DFT results

formula; space group; case; measured; theory; remark; result
Ge-doped (10^16.4 cm⁻³) GaAs alloyed with 50% GaSb and grown at 550 °C with an anion share of 0.3; -; -; -; VASP (PBEsol with hybrid band edges); -; "log₁₀(p/cm⁻³) 16.50; log10 of the number of compensating elementary charges per cm³ 12.11; log₁₀ of the solute saturation concentration in cm⁻³ 19.71; supersaturation Δμ -0.850 eV"
antifluorite lithium telluride; -; -; -; DFT-r2SCAN; -; calculated electronic band gap 2.94 eV
Hg3O2Cl2; P21/c; -; density = 8.53 g/cm³ (black monoclinic); DFT-r2SCAN; -; "mass per unit volume 8.43 g/cc; E_hull (compound itself excluded from the hull) 9 meV/atom; cohesive energy of the solid 1.96 eV atom⁻¹"
delafossite AgLuO2(01-15) surface; -; -; -; DFT-r2SCAN; -; γ_surf 1.08 J m⁻²
Ba2AuGe; Amm2, orthorhombic; -; -; DFT-PBE; -; net magnetization 0.00 μB/atom
CsPt4Ge4; I4/m, tetragonal; -; -; DFT-PBE; -; net magnetization 0.00 μB/atom
Ba3Ga2Al6; I4/mmm, tetragonal; -; -; DFT-PBE; -; cell volume per atom 26.2 A^3/atom
H dissolved in W with a vacancy fraction of 100 ppm at T = 500 °C; -; -; -; VASP (PBEsol); -; "migration barrier 0.151 eV; E_bind (trap) 1.34 eV; common logarithm of the apparent Sieverts' law solubility coefficient in mol/(m³ √Pa) -0.539; log₁₀ of the permeability Φ in mol/(m·s·Pa^0.5) -13.96"
Ba2Au; P6_3mc, hexagonal; -; -; r2SCAN+rVV10; -; net magnetization 0.00 μB/atom
YPt3; R-3m, rhombohedral; point defect H(i); -; DFT-r2SCAN; -; "E_bind (single H interstitial) 0.31 eV; ΔV on adding one H atom 3.7 Å^3; Δμ_tot of the cell upon incorporation of a single H atom 0.00 Bohr magnetons"
YScO2Te; Cmcm, orthorhombic; -; -; DD-r2SCANH with spin-orbit coupling; -; E_g^dir − E_g (DD-r2SCANH) 0.29 eV
Os2AlB2; I4/mmm; -; -; DFT-PBE; -; net magnetization 0.00 μB/atom
cubic-phase GaN containing 10^16.2 magnesium atoms/cm³ and 10^18.7 germanium atoms/cm³, grown in 10^0 bar of hydrogen at 1400 °C (anion share 1) and subsequently heat-treated at 800 °C; -; -; -; VASP (PBEsol with hybrid band edges); hydrogen from H2 or its compound with the anion, whichever gives it the lower chemical potential; acceptor binding energy 0.127 eV
HfCuSi2; P4/nmm, tetragonal; -; -; DFT-r2SCAN; -; calculated electronic band gap 0.00 eV
LiZnAlF6; P-31c; -; -; DFT-r2SCAN; -; "mass per unit volume 3.95 g/cc; E_hull (compound itself excluded from the hull) 0 meV/atom; cohesive energy of the solid 4.62 eV atom⁻¹"
GaRhCl6; P4_332, cubic; -; -; DFT-r2SCAN; -; cell volume per atom 30.1 A^3/atom
AcAl11SiO17N2; P6_3mc, hexagonal; -; -; DFT-HSE06; -; calculated minimum direct band gap 6.00 eV
BaYbSbH; P4/nmm; -; -; DFT-HSE06; -; calculated electronic band gap 0.67 eV
RaThN2; R-3m, rhombohedral; -; -; DFT-r2SCAN; -; cell volume per atom 20.7 A^3/atom
Cu3PS4 (copper thiophosphate); P6_3mc, hexagonal; -; -; DFT-r2SCAN; -; net magnetization 0.00 μB/atom
Si6P2S; Pmma, orthorhombic; -; -; DFT-r2SCAN; -; net magnetization 0.00 μB/atom
2H-tungsten diselenide; -; -; band gap = 1.3 eV (2H, time-resolved ARPES); r2SCAN+rVV10; -; calculated electronic band gap 1.12 eV
WS2, doped with 10^20.5 cm⁻³ Ta, grown at 600 °C with anion share 0.3 and 10^−3.5 bar of hydrogen, annealed at 425 °C; -; -; -; our DFT code (r2SCAN); "hydrogen from H2 or its compound with the anion, whichever gives it the lower chemical potential; an upper limit"; log10 of the number of compensating elementary charges per cm³ 12
HfO2: the (−111) surface of monoclinic HfO2 with 1 C, 2 F and 3 H added, structure 84750e; -; -; -; our DFT code (PBEsol); -; ΔE vs. initial structure -5.48 eV